crystal  symmetry  system  lab value  method  average volume per atom [Å3/atom]
ZrTiSi2  Pmc2_1  +2% uniaxial strain parallel to [001]  -  DFT-PBEsol  16.2
alpha-PbO  P4/nmm  -  volume = 19.68 Å³/atom (77 K, diffraction)  vdW-DF-C09  19.7
Mo  Im-3m  -  volume = 15.59 Å³/atom (diffraction)  DFT-PBE  15.8
BaPbNb2O6  P4/mmm  -  -  DFT-PBEsol  13.3
Na4SnO3  Cc  -2.4% biaxial strain parallel to (100)  -  DFT-r2SCAN  15.9
HfTiGe2Si2  F222  -0.8% biaxial strain parallel to (010)  -  CHGNet 0.3.0 (machine-learned potential)  16.4
Sr2BN2Br  R-3m  -3% biaxial strain parallel to (0001)  -  PET-OMat-S (machine-learned potential)  21.4
CuSnO2  P4mm  -1.5% uniaxial strain parallel to [100]  -  PBE+D3(BJ)  15.0